crystal  symmetry  case  measured  functional  remark  result
CdClI  #11  -  -  rev-vdW-DF2  -  K_0 16 GPa
YNiSi  I41md  -  -  SevenNet-0 (machine-learned potential)  -  lowest q = 0 optical phonon frequency ν_opt (minus sign if imaginary) 92.57 cm-1
HfO6PbSn2  #99  -  -  G0W0+BSE  -  RI at 589 nm (incl. excitons) 2.515
AlCo3Ni4  #10  -  -  DFT (PBEsol)  -  net magnetization 0.75 μB/atom
Cd3GeTe4  #221  -  -  hybrid DFT (HSE06)  -  lowest q = 0 optical phonon frequency ν_opt (minus sign if imaginary) -103.4 cm-1
As2Mo2P  #44  Imm2 order with 10% unlike pairs  -  DFT (PBEsol)  -  ΔH_f -0.33 eV atom⁻¹
CoTi2  #139  +1.2% uniaxial strain along [110]  -  DFT (r2SCAN)  -  density of electronic states g(E) within roughly 0.2 eV on either side of the Fermi level 0.770 states/eV per atom; ⟨v_F⟩ 3.359 10⁵ m/s; spin polarization ratio near the Fermi energy 3.36 %; largest single-site spin moment (m_max) 1.253 Bohr magnetons; E(ε) − E(0) 0.836 meV/atom; uniaxial stress (tension positive) 2.072 GPa
In2Mg5Pd  #139  +1% biaxial strain in the (001) plane  -  DFT (LDA)  doubtful  density of electronic states g(E) within roughly 0.2 eV on either side of the Fermi level 0.338 states/eV per atom
Ba4SbTe2I  I4/mmm  -  -  LAK  -  mean atomic volume 46.4 Å3/atom
FeNi2Te4  C2/m  -  -  DFT (PBEsol)  -  density of electronic states g(E) within roughly 0.2 eV on either side of the Fermi level 0.806 states/eV per atom; spin polarization ratio near the Fermi energy -9.07 %; largest single-site spin moment (m_max) 0.346 Bohr magnetons
thiocyanogen  #19  -  -  rev-vdW-DF2  -  calculated density 1.705 g cm⁻³; mean nearest-neighbour distance 1.343 Å; a-axis length 5.387 Å; unit cell dimension b 6.336 Å; cell length c 13.26 Å; average S-site bond length (first coordination sphere) 1.684 Å
Pb2S2SeZn  #36  -0.5% biaxial strain in the (001) plane  -  DFT (r2SCAN)  -  calculated energy gap 1.22 eV
B20 manganese monosilicide  #198  +1% uniaxial strain along [001]  unstrained MnSi (P213): volume = 11.82 Å³/atom (diffraction)  MACE-MPA-0 (machine-learned potential)  -  mean atomic volume 11.8 Å3/atom
C4H2N2S4  #14  at 4.5 GPa  -  DFT (LDA)  -  mean atomic volume 11.0 Å3/atom
Ga2Ru  #123  -  Ga2Ru (Fddd): formation enthalpy = -123 kJ/mol, or -0.4249 eV/atom (powder, high-temperature direct synthesis calorimetry)  MACE-MPA-0 (machine-learned potential)  -  ΔH_f -0.25 eV atom⁻¹
ordered Mg0.5Zn0.5Sc2Ag  #166  -  -  DFT (r2SCAN)  -  mean atomic volume 20.3 Å3/atom